Calculated properties

When CdSn4Te5 (I4/mmm) is calculated with HSE06, the density of states within about 0.4 eV of the Fermi level is 0.071 states/eV per atom.
When the (001) surface of Pt5P2 (C2/c) (11.0 Å film) is calculated with HSE06, the density of states within about 0.2 eV of the Fermi level is 0.348 states/eV per atom.
We ran PBEsol on a (10-11)-oriented Pt2AuSn4 surface (R-3m) (t_film = 11.3 Å) and found that its surface energy is 0.76 J/m2.
We ran r2SCAN on a (001)-oriented SmOF surface (Pnma) (t_film = 6.8 Å) (remark: doubtful: the cell isn't fully relaxed) and found that its largest spin moment on one atom is 4.915 μB.
We ran vdW-DF-C09 on Ti3SiO8 (Cm) and found that its theoretical widest gap near the Fermi level is 2.698 eV and its theoretical gap between filled and empty levels is 2.698 eV.
When Ti substituting for Pt in fluorite-type PtAl2 (Fm-3m) (1 in 8) is calculated with PBEsol+DMFT, the largest lasting moment of a d shell in the paramagnet is 0.443 μB and the largest instantaneous moment of a d shell is 1.646 μB.
We ran r2SCAN on neutral indium on the germanium site (site 3 of 3) in Ba2InGa3Ge4 (P-4m2) (supercell of 30 atoms) and found that its density of states within about 0.4 eV of the Fermi level is 0.277 states/eV per atom.
We ran vdW-DF2 on neutral vanadium on the ruthenium site in V2MoRu (P4/mmm) (32 atoms per supercell, pure elements as reference) (remark: doubtful: it includes the strain energy of another functional's geometry) and found that its formation energy is 0.15 eV.
We ran HSE06 on a (110)-oriented Ti2WNi surface (P4/mmm) (t_film = 10.9 Å) and found that its work function is 4.38 eV.
When chlorine substituting for oxygen (site 3 of 3) in KBa3Nb4O12 (P4/mmm) (1/24 substitution) is calculated with r2SCAN, the lattice constant a is 5.851 Å, the lattice constant c is 8.151 Å, the mean distance from the doped site to its 2 nearest neighbours is 2.331 Å and the change in volume per atom is 3.006 %.
We ran LDA on TaMo2ReSe8 (Pmm2) and found that its density of states within about 0.4 eV of the Fermi level is 0.435 states/eV per atom.
When neutral silicon on the tin site (site 4 of 4) in Si3GeSn2 (P3m1) (36 atoms per supercell, pure elements as reference) is calculated with HSE06 (remark: doubtful: it includes the strain energy of another functional's geometry), the formation energy is -0.18 eV.
When Zn substituting for Cu in theta-CuGa2 (P4/mmm) (1 in 8) is calculated with OFR2, the density of states within about 0.4 eV of the Fermi level is 0.266 states/eV per atom.
When a (110)-oriented Rh3Pt surface (P4/mmm) (t_film = 7.6 Å) is calculated with r2SCAN+rVV10 (remark: doubtful: it includes the strain energy of another functional's geometry), the surface energy is 2.88 J/m2.
When copper substituting for platinum in BaPtGe3 (I4mm) (1/5 substitution) is calculated with HSE06, the substitution energy is 1.74 eV.
When a (100)-oriented LaRuPdSi2 surface (I-4m2) (t_film = 8.2 Å) is calculated with r2SCAN, the work function is 3.98 eV.
When Sn2Cd6TeSSe6 (Amm2) is calculated with r2SCAN, the density of states within about 0.4 eV of the Fermi level is 0.143 states/eV per atom and the energy of mixing from SnCd3SSe3 and SnCd3TeSe3 in the I4mm structure is 0.337 meV/atom.
We ran PBEsol on Nb2WB6 (R-3m) and found that its formation energy is -0.58 eV/atom.
When a neutral carbon interstitial in BaAu3Si (I4mm) (supercell of 25 atoms) is calculated with r2SCAN, the density of states within about 0.4 eV of the Fermi level is 0.382 states/eV per atom.
When gallium substituting for zinc (site 2 of 2) in TaPt4Zn3 (P4/mmm) (Ga doping level: 8.33%) is calculated with vdW-DF-cx, the density of states within about 0.4 eV of the Fermi level is 0.337 states/eV per atom.
We ran r2SCAN on a (001)-oriented CsTlF2 surface (C2/m) (t_film = 10.8 Å) and found that its surface energy is 0.35 J/m2.
When CaPbGeO4 (Fdd2) is calculated with SevenNet-0 (machine-learned potential), the formation energy is -2.02 eV/atom.
When CaNi2F6 (C2/m) is calculated with DD-RSH-CAM, the net magnetic moment is 0.44 μB/atom.
When a (100)-oriented MgZnO2 surface (P-4m2) (t_film = 14.6 Å) is calculated with PBEsol, the theoretical smallest direct gap is 1.779 eV. As measured, MgZnO2 (alloy, P63mc) has a band gap of 4.5 eV (film).
We ran PBEsol on a (100)-oriented La5SiTe4 surface (I4/m) (t_film = 10.0 Å) and found that its surface energy is 0.83 J/m2.
When CsKSr2STe2 (Cm) is calculated with PET-MAD-S 1.6 (machine-learned potential), the formation energy is -1.66 eV/atom.
We ran HSE06 on a (110)-oriented CuAuSn surface (F-43m) (t_film = 4.3 Å) and found that its work function is 4.23 eV.
When ScPd (Pm-3m) is calculated with PBEsol, the density of states within about 0.4 eV of the Fermi level is 0.720 states/eV per atom.
We ran r2SCAN on a (10-10)-oriented RuCo3 surface (P-3m1) (t_film = 6.7 Å) and found that its mean distance to the nearest neighbour is 2.434 Å, its distance between the film's outermost nuclei is 5.308 Å and its shortest distance between two atoms is 2.384 Å.
When bismuth substituting for tellurium (site 1 of 2) in TiTe2 (P63mc) (1/16 substitution) is calculated with optPBE-vdW, the substitution energy is 1.26 eV.
We ran HSE06 on MgHg2Zn2Te5 (I-4m2) and found that its formation energy is -0.55 eV/atom.
When a (10-10)-oriented In surface (P63/m) (t_film = 10.1 Å) is calculated with HSE06, the theoretical band gap is 0.00 eV. In experiments on bulk In (I4/mmm), the band gap is 0 eV (a metal, no gap).